First-principles data

Within r2SCAN, MgPb$_2$SSe$_2$ in Cmc2$_1$ is found to have a conduction-band effective mass of 0.20 m₀.
ordered Sn$_{0.5}$Ge$_{0.25}$Si$_{0.25}$O$_2$ in I$\bar{4}$ was studied in r2SCAN, where its conduction-band effective mass equals 0.24 m₀.
HfO$_4$Rb$_4$ in I$\bar{4}$2m was studied in r2SCAN, where its conduction-band effective mass equals 0.55 m₀.
Within rev-vdW-DF2, HfSe$_{10}$Sn$_4$ in P$\bar{3}$m1 (-0.5% isotropic strain within the (0001) plane) is found to have a conduction-band effective mass of 0.40 m₀.
Within PBEsol, O$_3$SrTi in I4/m is found to have a conduction-band effective mass of 1.83 m₀. Experiment gives O3SrTi (Pm-3m) an electron mass of 1.5 mₑ (a cyclotron mass, at a low temperature, by quantum oscillations, on electron-doped single crystals).
tetragonal zircon BiVO4 in I41/amd (-0.8% biaxial strain in the (100) plane) was studied in PBEsol (remark: doubtful), where its conduction-band effective mass equals 1.25 m₀.
Within PBEsol, orthorhombic CdP$_2$ (biaxially strained by +2% in the (100) plane, cell otherwise fixed) is found to have a conduction-band effective mass of 0.54 m₀.
In7Te10 in R32 (at 1.5 GPa) was studied in PBEsol, where its conduction-band effective mass equals 0.10 m₀.